Q: What does r²SCAN give for Ge3Si2C in No. 119 (at 10 GPa)?
A: The cell length a is 3.593 Å, the lattice parameter c is 15.42 Å, the calculated density is 4.773 g/cc, the mean nearest-neighbour distance is 2.176 Å, the shortest Si–X distance (X in the first shell) is 2.279 Å and the longest Si bond length in the first coordination shell is 2.289 Å.

Task: estimate the rVV10 result for NiGa2S4 in No. 12.
Answer: volume 20.1 A^3/atom

Q: What does GGA-PBEsol give for In3Ga2AsBi4 in No. 160 (remark: without LO-TO splitting)?
A: The ω_max(Γ) is 225 cm^-1.

Q: What does PET-MAD-S 1.6 (machine-learned potential) give for Ca3La3As2PS3 in No. 8?
A: The formation energy per atom is -2.08 eV per atom.

Task: estimate the GGA-PBEsol result for HfMo2TiN2 in No. 6 (on the lattice of HfZr2TiN2).
Answer: electron-phonon coupling constant λ 0.832 and electronic mean free path ℓ at 300 K 1.720 nm

Q: What does DFT-LDA give for Ga2BrCl in No. 38?
A: The GaCl–GaBr mixing energy (Cmcm endmembers as reference) is 3.795 meV/atom.

Q: What does optB88-vdW give for Al5As4Sb in No. 119 (remark: doubtful: it includes the strain energy of another functional's geometry)?
A: The formation energy per atom is -0.52 eV per atom.

Q: What does PET-OMat-S (machine-learned potential) give for Co2RuSi2 in No. 139 (+1% biaxial strain in the (001) plane)?
A: The strain energy per atom is 1.694 meV/atom and the average in-plane stress (tensile positive) is 2.194 GPa.

Experimentally, TaB (Cmcm) has a = 3.275, b = 8.66, c = 3.153 Å (on the paper's own axes). Experimentally, unstrained TaB (orthorhombic, Cmcm) has a density of 14.2 g/cm³ (298 K).
Task: estimate the r²SCAN result for TaB in No. 63 (+1.5% uniaxial strain along [001]).
Answer: cell length a 3.263 Å, lattice constant b 8.667 Å, lattice parameter c 3.203 Å, calculated density 14.06 g/cc, mean nearest-neighbour distance 2.158 Å and shortest Ta–X distance (X in the first shell) 2.401 Å

Q: What does HSEsol give for SrAg2Sn3 in No. 191?
A: The volume is 25.4 A^3/atom.

Task: estimate the r²SCAN result for B2NP in No. 31 (-2.25% uniaxial strain along [010], other dimensions held).
Answer: calculated smallest direct gap 0.991 eV

Q: What does MACE-MPA-0 (machine-learned potential) give for α-MoB (+0.8% biaxial strain in the (100) plane)?
A: The strain energy per atom is 2.654 meV/atom and the average in-plane stress (tensile positive) is 5.072 GPa.

Task: estimate the GGA-PBEsol result for BaRaZrSnO6 in No. 216.
Answer: electron effective mass 0.46 mₑ

Task: estimate the PBEsol+DMFT result for MnPt3 in No. 221 (on the lattice of MnFe3).
Answer: calculated energy gap 0.00 eV

Task: estimate the GGA-PBEsol result for BSiPN4 in R3.
Answer: Debye characteristic temperature from elastic data 859.2 K

Task: estimate the MACE-MPA-0 (machine-learned potential) result for MnFe2Ni in No. 166.
Answer: lowest zone-centre optic mode frequency (negative when imaginary) 81.21 cm^-1